Calculated properties

| compound | space group | system | method | remark | result | expt. |
|---|---|---|---|---|---|---|
| C14H24Si2 | C2/m | at 1.5 GPa | rVV10 | - | calculated smallest direct gap 4.355 eV | - |
| PdIn | Pm-3m, cubic | - | DFT (PBEsol) | - | ΔE_f -0.5 eV atom⁻¹ | formation enthalpy = -122.8 kJ/mol (powder, 320 K, liquid-tin solution calorimetry) |
| double perovskite strontium aluminum niobate | - | -1.5% biaxial strain in the (001) plane | DFT (PBEsol) | doubtful | hole effective mass (harmonic mean over directions) 1.140 mₑ | - |
| Sr2V2O7 | C2/m | - | hybrid DFT (HSE06) | - | calculated smallest direct gap 5.165 eV; hole effective mass (harmonic mean over directions) 2.841 mₑ | Sr2V2O7 (P-1): band gap = 2.97 eV (powder, UV-visible absorption edge) |
| B20 manganese monosilicide | - | - | DFT (r2SCAN) | - | magnetic moment 1.0 μB/atom | saturation moment per atom = 0.2 μB (magnetization measurement) |
| CuAg3 | Pm-3m, cubic | - | DFT (r2SCAN) | - | calculated bandgap 0.0 eV | - |
| tetragonal barium molybdate | - | +3% biaxial strain in the (001) plane, other dimensions held | PET-OMat-S (machine-learned potential) | - | energy difference ΔE with respect to the unstrained lattice 11.57 meV/atom; mean biaxial stress (tension positive) 3.250 GPa | - |
| C7H8N4Te | P2_1, monoclinic | - | HSE06+D3(BJ) | - | calculated smallest direct gap 2.379 eV | - |
| B1 lead(II) sulfide | - | +1% biaxial strain in the (110) plane | DFT (PBEsol) | - | calculated bandgap 0.2 eV | unstrained PbS (NaCl type, Fm-3m): band gap = 0.42 eV (300 K, direct) |
| LaCoIr | Imma, orthorhombic | at 5 GPa | DFT (PBEsol) | - | cell volume per atom 16 Å³ per atom | - |
| ordered Sn2PbS0.5Te2.5 | P3m1, trigonal | - | DFT (r2SCAN) | - | cell volume per atom 32 Å³ per atom | - |
| PbGe2SeTe2 | Immm | - | hybrid DFT (HSE06) | - | calculated bandgap 0.8 eV | - |
| tetragonal silicon disulfide | - | +3.6% shear strain between [110] and [001] | hybrid DFT (HSE06) | - | mean distance to the closest neighbouring atom 2.133 Å; minimum first-shell distance around S 2.130 Å; distance from S to its farthest first-shell neighbor 2.141 Å | - |
| In2BiTe | R-3m, rhombohedral | - | DFT (r2SCAN) | - | ΔE_f -0.2 eV atom⁻¹ | - |
| LaAu2CuGa2 | P-3m1, trigonal | - | DFT (PBEsol) | - | mass density 10.60 g/cm³; mean distance to the closest neighbouring atom 2.707 Å; lattice parameter along the a axis 4.397 Å; c-axis lattice parameter 6.887 Å; average distance from the Cu site to its 12 nearest neighbors 2.877 Å | - |
| CaZrIrAl | F-43m | - | DFT (r2SCAN) | - | compression modulus 127 GPa | - |